KNi4(PO4)3 (Pnnm): theory against experiment

Volume. Calculations give 11.86 Å³/atom with r2SCAN+U. Experiment gives 11.83 Å³/atom (diffraction).